HSE06 gives 33R-SiC (space group R3m) (-0.8% uniaxial strain along [0001]) a calculated energy band gap of 2.85 eV. Measurements on unstrained SiC (33R, R3m) find a band gap of 3.0 eV (4.2 K).

rev-vdW-DF2 gives SnGe3Se4 (space group Pm) a reciprocal of the direction-averaged inverse hole effective mass of 0.354 m0.

LDA gives SnSi3C6 (space group R3m) a density of electronic states g(E) within roughly 0.2 eV on either side of the Fermi level of 0.208 states/eV per atom.

PBEsol predicts that Cs$_{2}$PdC$_{2}$ (space group #164) has an atomic volume of 28.2 Å³ per atom. Experiment gives it a volume of 29.02 Å³/atom (diffraction).

PBEsol gives In$_{2}$GaAlAs$_{4}$ (space group #156) an atomic volume of 25.4 Å³ per atom.

r2SCAN predicts that Mo$_{2}$P$_{3}$F$_{3}$ (space group #65) (P = 1.5 GPa) has a lattice constant a of 8.577 Å, a length of lattice vector b of 9.324 Å, a cell length c of 3.992 Å, a crystallographic density D$_{x}$ of 3.556 g/cc, a mean nearest-neighbor separation of 2.123 Å and a minimum first-shell coordination distance d$_{min}$ of Mo of 2.007 Å.

PW91 gives Tl$_{4}$Au$_{6}$S$_{5}$ (space group #157) a formation energy per atom of -0.18 eV/atom.

MACE-MPA-0+D3(BJ) (machine-learned potential) predicts that GeSiO$_{4}$ (space group #65) (shear strain of +2.25% between the [001] and [100] directions) has a softest optical mode frequency at q = 0 (negative if unstable) of 186.6 1/cm.

PBE predicts that BaSrPt$_{10}$ (space group #191) (+2% equibiaxial strain in (0001)) has a lattice constant a of 5.648 Å, a cell length c of 8.631 Å, a crystallographic density D$_{x}$ of 15.15 g/cc, a mean nearest-neighbor separation of 2.794 Å, a minimum first-shell coordination distance d$_{min}$ of Ba of 3.261 Å and a maximum distance from Ba to its first-shell neighbors of 3.559 Å.

r2SCAN gives vacancy-ordered double perovskite rubidium hexachlorostannate(IV) (under uniaxial strain of +3% in the [110] direction) (remark: doubtful) a reciprocal of the direction-averaged inverse hole effective mass of 1.589 m0.

PBE gives Hf$_{5}$Mn$_{2}$Bi (space group #140) a formation energy per atom of -0.08 eV/atom.

PET-MAD-S 1.6 (machine-learned potential) gives Ge$_{2}$BiSbSe$_{5}$ (space group #160) (remark: doubtful: it includes the strain energy of another functional's geometry) a formation energy per atom of -0.23 eV/atom.

GW (G0W0 from PBE) predicts that SnGeSeTe (space group Pmn21) has a calculated minimum direct band gap of 0.776 eV.

r2SCAN gives Hf$_{2}$N$_{2}$O (space group #139) (remark: doubtful) an electron effective mass of 0.34 m0.

PBE predicts that Zn$_{2}$InAl$_{3}$O$_{8}$ (space group #8) (under uniaxial strain of +2% in the [100] direction) has a maximum distance from O to its first-shell neighbors of 2.226 Å and an average strain perpendicular to the loading direction of -0.516 %.

PET-OMAD-S (machine-learned potential) predicts that HfNbN2 (space group R-3m) has an atomic volume of 10.9 Å³ per atom.